According to HSE06+D3, InGaSeTe in P3m1, trigonal (-1% (0001) biaxial strain) has an atomic volume of 30.1 Å3/atom.
At the PBEsol level, Ag2SeO4 in Fddd, orthorhombic shows a ρ of 5.858 g cm⁻³, an average nearest-neighbour interatomic distance of 1.846 angstrom, a lattice parameter a of 5.719 angstrom, a unit-cell edge length b of 11.35 angstrom, a lattice constant c of 12.53 angstrom and an average Se-site bond length (4 nearest neighbors) of 1.672 angstrom. In the lab, it shows a = 6.053, b = 10.39, c = 13 Å (diffraction, on the paper's own axes).
According to r²SCAN, MgCa2F6 in P-31m has a ρ of 3.007 g cm⁻³, an average nearest-neighbour interatomic distance of 2.083 angstrom, a lattice parameter a of 5.623 angstrom, a lattice constant c of 4.406 angstrom and an average Ca-site bond length (6 nearest neighbors) of 2.255 angstrom.
At the revTPSS level, NaO3 in Imm2, orthorhombic shows an electronic density of states near the Fermi level (within about 0.2 eV) of 0.343 states/eV per atom and a ⟨v_F⟩ of 2.193 10⁵ m/s.
According to r²SCAN, body-centered tetragonal In has a lattice parameter a of 3.217 angstrom, a lattice constant c of 5.075 angstrom, a ρ of 7.263 g cm⁻³, an average nearest-neighbour interatomic distance of 3.217 angstrom, a minimum first-shell coordination distance d_min of In of 3.217 angstrom and a distance from indium to the furthest atom in its first coordination sphere of 3.408 angstrom. Measurements on In (I4/mmm) find a = 3.253, c = 4.947 Å (In type, tI2, 298 K) and a density of 7.31 g/cm³ (face-centred tetragonal, 293 K).
At the PET-OMAD-S+D3(BJ) (machine-learned potential) level, Ga5NP4 in R3m, rhombohedral (remark: without LO-TO splitting) shows a highest optical phonon frequency at Γ of 586 1/cm.
At the PBEsol+D3 level, CuInTe2 in Cm, monoclinic shows an electronic density of states near the Fermi level (within about 0.4 eV) of 0.169 states/eV per atom.
At the r2SCAN+SOC level, HgHf2Ti in P4/mmm, tetragonal shows a formation enthalpy of -0.11 eV atom⁻¹.